DFT results

Formula  Symmetry  System  measured  Functional  Average volume per atom [Å^3/atom]
NaCl-type cadmium(II) selenide  -  -  CdSe (P63mc): volume 28.05 Å³/atom (diffraction)  HSE06  23.0
Fr8Pd4SbAs3  Imm2  -  -  PBEsol  37.6
M-type lutetium orthotantalate  -  under biaxial strain of -1% in the (001) plane  unstrained LuTaO4 (P2/c): volume 11.92 Å³/atom (diffraction)  r²SCAN  11.8
LiNO3  R-3c  +0.5% uniaxial strain along [1-100]  -  SevenNet-0+D3(BJ) (machine-learned potential)  9.7
ScLaO2Se  Cmcm, no. 63  [100] axis strained uniaxially by +3.6%  -  MACE-MPA-0 (machine-learned potential)  18.6
Ga2ZnCuMg4  R-3m, no. 166  -  -  PBEsol  17.2
Ni2HfSi2  I4/mmm, no. 139  [100] axis strained uniaxially by +0.75%  -  PET-OMat-S (machine-learned potential)  13.6
pentaniobium trisilicide  I4/mcm, no. 140  external pressure of 12 GPa  Nb5Si3 (I4/mcm) at ambient pressure: volume 16.03 Å³/atom (diffraction)  MACE-MPA-0 (machine-learned potential)  15.4
Al2CuPSe2  I-4m2, no. 119  -  -  MS-B86bl  21.5
H8TiP2F6  P-3m1  -  -  HSE06+D3  11.0
orthorhombic indium orthovanadate  -  under biaxial strain of +3% in the (001) plane  unstrained InVO4 (Cmcm): volume 13.53 Å³/atom (diffraction)  HSE06  14.1
ordered Hf0.25Zr0.75S0.25Te1.75  P3m1, no. 156  external pressure of 3 GPa  -  rev-vdW-DF2  26.6
BiSnCu  R-3m, no. 166  external pressure of 6 GPa  -  LDA  21.6
CuIr2Zr3  Cmmm, no. 65  -  -  r²SCAN  17.6
AlAgSr2  P21/m, no. 11  -  -  WC  31.3
In2Au3  Fddd, no. 70  -  -  r²SCAN-L  21.9